Simulation summary

| formula | space group | case | measured | method | result |
|---|---|---|---|---|---|
| Re3B | Cmcm, orthorhombic | +1% uniaxial strain along [100] | unstrained Re3B (Cmcm): band gap = 0 eV (a metal, no gap) | r2SCAN | computed Eg 0.00 eV |
| Cr3GaO | Pm-3m, cubic | at 15 GPa | - | PBEsol | D(E) averaged from about 0.2 eV below to about 0.2 eV above EF 0.884 states/eV per atom |
| Co2Pd | P-3m1 | -0.75% uniaxial strain along [0001] | - | PBE | total magnetic moment per atom 1.26 μ_B/atom |
| NaAuBr2 | R-3m, rhombohedral | at 2 GPa | - | HSE06@PBE | computed lowest direct bandgap 2.103 eV |